DFT results

Bi2MnFeO6 (R3, No. 146) was studied in PBEsol, where its atomic volume equals 11.7 Å³/atom.

AlGaAs2 (Cm, No. 8) was studied in GFN1-xTB (tight binding), where its atomic volume equals 22.8 Å³/atom.

Within PET-MAD-S 1.6 (machine-learned potential), ScGa2AlN4 (P-42m, No. 111) is found to have an atomic volume of 11.9 Å³/atom.

In the lab, ZnO (P63mc) shows a volume of 11.80 Å³/atom (diffraction). zinc monoxide was studied in PBEsol+D3(BJ), where its atomic volume equals 11.6 Å³/atom.

Experiment gives CdS (F-43m) a volume of 24.81 Å³/atom (diffraction). zinc-blende cadmium(II) sulfide (F-43m, No. 216) was studied in PET-OMat-S (machine-learned potential), where its atomic volume equals 26.1 Å³/atom.

In experiments on GaTe (C2/m), the volume is 29.94 Å³/atom (diffraction). gallium monotelluride (R3m, No. 160) was studied in PBE+D3(BJ), where its atomic volume equals 29.8 Å³/atom.

In the lab, NaNbO3 (Pbcm) shows a volume of 11.88 Å³/atom (diffraction). tetragonal sodium metaniobate (P4/mbm, No. 127) was studied in MACE-MPA-0+D3(BJ) (machine-learned potential), where its atomic volume equals 12.2 Å³/atom.

In the lab, CdGeP2 (I-42d) shows a volume of 22.15 Å³/atom (diffraction). Within PBEsol, chalcopyrite cadmium germanium diphosphide (I-42d, No. 122) is found to have an atomic volume of 22.2 Å³/atom.